Zr3AsTe3 [P21/m] by r²SCAN+rVV10 → E_f -1.1 eV atom⁻¹
Pb2La2O7(110) [Fd-3m] by r²SCAN → surface energy σ 1.0 J/m^2
Sb2TeS5(101) [P21/m] by r²SCAN+rVV10 → surface energy σ 0.2 J/m^2
Pr4SbSe3 [Cmmm] by r²SCAN+rVV10 → E_f -2.0 eV atom⁻¹
Li2BaAu3 [P6/mmm] by r²SCAN+rVV10 → net magnetization 0.0 Bohr magnetons per atom
Mg5Te4S [I-4] by r²SCAN+rVV10 → mean atomic volume 31 Å^3/atom
Zr2Ge(101) [I4/mcm] by r²SCAN → WF 3.4 eV
Co3Al2Si3O12 garnet by r²SCAN+U → mean atomic volume 9 Å^3/atom; vs observed: volume 9.40 Å³/atom (diffraction)
RhAs2 [P21/c] by r²SCAN+rVV10 → E_f -0.6 eV atom⁻¹
HfNb3C [Pnma] by r²SCAN → ρ 9.76 g/cm³, energy above the lowest-energy combination of other phases 298 meV/atom, E_coh per atom 6.80 eV atom⁻¹, density of states at the Fermi level 0.60 per eV per atom
Tb2MgPd2(001) [P4/mbm], slab: large by RPBE → O adsorption energy (RPBE) -2.87 eV, ΔE_CO* (RPBE) -2.31 eV, RPBE-calculated ΔE_ads(O) − ΔE_ads(CO) -0.559 eV
Rb2TiTe2Se [Cmc21] by r²SCAN+rVV10 → E_f -1.2 eV atom⁻¹
Sr6ZrO8 [Fm-3m] by DD-r²SCANH with spin-orbit coupling → energy by which the lowest direct gap exceeds the band gap with the DD-r2SCANH functional 0.00 eV
LiSc2O3 [Immm] by r²SCAN → G 111 GPa, Young modulus 270 GPa
AgGa2AsSe2 [I-4m2] by r²SCAN+rVV10 → ρ 5.57 g/cm³, energy above the lowest-energy combination of other phases 24 meV/atom, E_coh per atom 3.42 eV atom⁻¹
Bi7NiSb24S48 [Cm] by r²SCAN+rVV10 → E_f -0.3 eV atom⁻¹
Mg(ClO4)2 [P21/c] by a hybrid's calculation of manganese's light (HSE06 ΔSCF on r²SCAN+U's structure, scaled to measurement) → Eem(Mn²⁺) 1.936 eV
Dy2Au3Ga5 [Ibam], neutral Ga vacancy by r²SCAN (remark: 4f moments left out) → total magnetic moment difference (cell with one vacancy minus perfect cell) 0.00 μB
ZnGa2S4 [P-42m] by r²SCAN → ε∞ (r2SCAN) 5.55
MgPd8H6 [P-1] by r²SCAN → net magnetization 0.0 Bohr magnetons per atom
A15 Cr3Si(100) by r²SCAN → WF 4.1 eV; vs observed: Cr3Si (phase not stated): work function 3.23 eV (1400 K, thermionic emission)
BaSm2CoO5(013) [Immm] by r²SCAN+U (remark: with the H2O split) → adsorption energy of H2O at a cation site -1.60 eV, adsorption energy difference (H2O minus NH3) at a metal or metalloid cation site -0.81 eV
LiV2N3 [Cmcm] by r²SCAN, harmonic → r2SCAN-calculated lowest optical vibrational frequency at Γ (minus sign for imaginary modes) 144 cm^-1, highest zone-centre mode frequency from r²SCAN, neglecting LO–TO splitting 670 cm^-1, ω_min at cell-doubling q-points (r2SCAN, negative if imaginary) 72 cm^-1, largest imaginary phonon frequency (r2SCAN, given as negative, 0 if none) 0 cm^-1, upper limit of the r2SCAN phonon spectrum 703 cm^-1, average phonon frequency (r2SCAN) 407 cm^-1
Fe6Ni5Rh [Cmmm] by r²SCAN → maximum atomic magnetic moment μ_max 3.04 μB, magnetization 1.81 T, unsigned degree of spin polarisation at EF 57 %, energy advantage of parallel spin alignment over the best alternative arrangement 35 meV per magnetic atom
TaSbO4 [Pbcn] by r²SCAN+rVV10 → E_f -2.3 eV atom⁻¹
Ta2Te3 [C2/m] by vdW-DF-cx → net magnetization 0.0 Bohr magnetons per atom
alpha-TeO2 [P41212] by HSE → calculated band gap 4.2 eV; vs observed: optical gap 3.69 eV (from a Tauc plot for an indirect gap, at room temperature, by diffuse reflectance, on a powder)
fluorite-type MgF2 [Fm-3m] by r²SCAN → net magnetization 0.0 Bohr magnetons per atom
AgBiO2 [P21/m] by a fit to the RPA's screening (on r²SCAN's bands) → screening wavenumber 1.29 Å⁻¹
In4As3P [Pmm2], interstitial Mn by r²SCAN+rVV10 (remark: with one In atom pushed out of its site) → partial atomic volume of a single added Mn atom 17.0 Å^3
Ba3La8PtF32 [P1] by PBE0 → mean atomic volume 15 Å^3/atom
Sc(NH3)Cl3 [P-1] by HSE → calculated band gap 5.4 eV